First-principles data

| compound | symmetry | system | functional | remark | result | measured |
|---|---|---|---|---|---|---|
| USi₃ | Pm3̄m, #221 | ε_biax = +0.5% in the (001) plane | DFT (PBEsol) | - | volume 16 Å³/atom | unstrained USi3 (Pm-3m): volume 16.36 Å³/atom (diffraction) |
| Ca₂AgSbS₄ | P2/m, #10 | - | LMBJ | - | calculated band gap 1.5 eV | - |
| Y3C2 | R-3m | - | r2SCAN meta-GGA | - | lattice constant a 3.632 Å; lattice constant c 28.20 Å; density 4.496 g/cm³; mean distance to the nearest neighbour 2.435 Å; shortest distance from C to its first shell of neighbours 2.385 Å; longest distance from C to its first shell of neighbours 2.635 Å | - |
| Zr₃VAu₂ | Cm, #8 | - | DFT (PBEsol) | - | calculated band gap 0.0 eV | - |
| As2Ga2S3Te3 | R3m | - | r2SCAN+rVV10 | - | lattice constant a 3.780 Å; lattice constant c 56.55 Å; density 5.470 g/cm³; mean distance to the nearest neighbour 2.646 Å; shortest distance from S to its first shell of neighbours 2.444 Å; longest distance from S to its first shell of neighbours 2.781 Å | - |
| MoCoGaC | P6₃mc, #186 | - | PET-OMat-S (machine-learned potential) | - | lowest optical phonon at the zone centre (negative if imaginary) 70.73 cm⁻¹ | - |
| ordered NaAgGe₀.₅Sn₀.₅ | P6̄m2, #187 | - | DFT (PBEsol) | - | reflectance at 589 nm 69.83 %; refractive index at 589 nm 1.956; extinction coefficient at 589 nm 4.147; refractive index at 193 nm 0.834; extinction coefficient at 193 nm 1.569 | - |
| InSnP | I4mm, #107 | - | SCAN+rVV10 | - | volume 23 Å³/atom | - |
| Ca₃HfTiO₇ | I4mm, #107 | - | HSE06 hybrid DFT | - | calculated band gap 3.3 eV | - |
| NbVTi4Si2C8 | Pm | - | r2SCAN meta-GGA | - | density 4.121 g/cm³; mean distance to the nearest neighbour 1.943 Å; lattice constant a 5.793 Å; lattice constant b 3.256 Å; lattice constant c 10.42 Å; β of the conventional cell 90.80 ° | - |
| ordered Hg₀.₂₅Cd₀.₇₅Se₀.₅Te₀.₅ | R3m, #160 | ε_biax = -1% in the (101̄0) plane | PET-OMAD-S (machine-learned potential) | - | energy relative to the unstrained cell 1.233 meV/atom; mean in-plane stress, positive in tension -0.619 GPa | - |
| CaCu3Si2 | C2/m | - | r2SCAN meta-GGA | - | density 5.052 g/cm³; mean distance to the nearest neighbour 2.465 Å; lattice constant a 14.89 Å; lattice constant b 3.899 Å; lattice constant c 7.120 Å; β of the conventional cell 114.2 ° | - |
| Ta₂NbW₅ | Cmmm, #65 | - | HSE06 hybrid DFT | - | volume 16 Å³/atom | - |
| LaHBrI | P-3m1 | on the lattice of YHBrI | HSE06+D3(BJ) | - | calculated band gap 3.7 eV | - |
| Ge₃Si₆C | R3m, #160 | +2% (0001) biaxial strain, out-of-plane dimension fixed | r2SCAN meta-GGA | - | mean distance to the nearest neighbour 2.265 Å; shortest distance from Si to its first shell of neighbours 1.913 Å; longest distance from Si to its first shell of neighbours 2.407 Å | - |
| AgCd₂InSe₄ | I4̄2m, #121 | - | r2SCAN meta-GGA | - | formation energy -0.6 eV/atom | - |
| ordered SnS₀.₂₅Se₀.₇₅ | C2/m, #12 | uniaxially strained by -2.4% along [001], zero transverse strain | r2SCAN meta-GGA | - | energy relative to the unstrained cell 4.808 meV/atom; uniaxial stress, positive in tension -2.391 GPa | - |
| ordered K₀.₅Rb₀.₅CdIrCl₆ | C2, #5 | uniaxial [100] strain of +1% | DFT (PBEsol) | doubtful | electron effective mass 4.58 m_e | - |
| CBr₂Se₄ | Pna2₁, #33 | uniaxial [010] strain of +1.5% | r2SCAN+D3(BJ) | doubtful: it relaxed to a cell whose proportions differ from the given one's by over 8% | electron effective mass 0.53 m_e | - |
| AgBiSiSe4 | C2 | C2 order | PET-OMAD-S (machine-learned potential) | - | formation energy -0.2 eV/atom | - |
| Cu3PSe4 | Pmn21 | -1% biaxial strain in the (001) plane | PET-OMat-S (machine-learned potential) | - | energy relative to the unstrained cell 1.742 meV/atom; mean in-plane stress, positive in tension -1.294 GPa | - |
| C4H3BrN2 | P21/c | at 3 GPa | HSE06+D3(BJ) | without LO-TO splitting | highest zone-center phonon 3227 cm-1 | - |
| Mo₄AuGeC₂ | P6̄m2, #187 | uniaxial [112̄0] strain of -0.8% | HISS | - | volume 13 Å³/atom | - |
| WAu₂ | P6/mmm, #191 | - | MACE-MPA-0 (machine-learned potential) | - | elastic constant C44 41.76 GPa; Poisson's ratio (Hill average) 0.363; longitudinal speed of sound in a polycrystal 3.961 km/s; transverse speed of sound in a polycrystal 1.835 km/s; elastic Debye temperature 240.9 K | - |